Compound  Space group  System  experimental value  Theory  Remark  Result
TiO2-II  -  +0.8% uniaxial strain along [001]  unstrained TiO2 (rutile, P42/mnm): highest zone-centre phonon = 826 cm⁻¹ (B2g, highest Raman-active mode)  GFN1-xTB (tight binding)  without LO-TO splitting  highest zone-center phonon frequency 704 cm⁻¹
NaAgIn2S4  C2/m  at 1 GPa  -  HSE06@PBE  -  computed smallest direct gap 2.070 eV
NbRu2IrO8  Imm2  -  -  MACE-MPA-0 (machine-learned potential)  -  volume 11.3 Å³ per atom
ordered Ge0.5Si0.5O2  Cmmm  -  -  PBEsol+U  -  hole mass (harmonic mean over directions) 1.256 m_e
AgCuAl  P3m1  -  -  optB88-vdW  -  computed band gap 0.00 eV
BaCd2Sb2  P-3m1  -  a = 4.77, c = 8.08 Å (single crystal, single-crystal X-ray diffraction)  DFT-PBE  -  density 6.001 g/cm³; mean distance to the nearest neighbour 3.056 Å; lattice constant a 4.870 Å; lattice constant c 8.159 Å; mean distance from the Sb site to its 4 nearest neighbours 2.956 Å
LiGaAsCl  I212121  at 3 GPa  -  DFT-PBE  -  volume 21.4 Å³ per atom
MgSnN2  R3m  -  -  DFT (LDA)  without LO-TO splitting  highest zone-center phonon frequency 678 cm⁻¹
Sr2PtSO6  I4/m  -  -  DFT-PBE  -  volume 12.3 Å³ per atom
PbSnBr4  R-3m  -  -  r²SCAN+rVV10  -  volume 34.3 Å³ per atom
NaGdCu2F8  I422  -  -  PBE+U  -  volume 13.3 Å³ per atom
Mo2CoS4  C2/m  -0.75% biaxial strain in the (010) plane  -  MACE-MPA-0 (machine-learned potential)  -  energy relative to the unstrained cell 1.117 meV/atom; mean in-plane stress, positive in tension -1.561 GPa
Hf2WCrN2  P4mm  -  -  DFT-PBE  -  density of states within about 0.2 eV of the Fermi level 0.456 states/eV per atom
PI3  R-3  at 4 GPa  -  r²SCAN+D3(BJ)  -  computed smallest direct gap 1.955 eV
Mg3P2  Pn-3m  -  volume = 20.75 Å³/atom (diffraction)  DFT-PBEsol  -  volume 21.4 Å³ per atom
ordered FeCo2In0.5Al0.5  R-3m  +1.2% biaxial strain in the (0001) plane  -  DFT-PBE  -  volume 12.7 Å³ per atom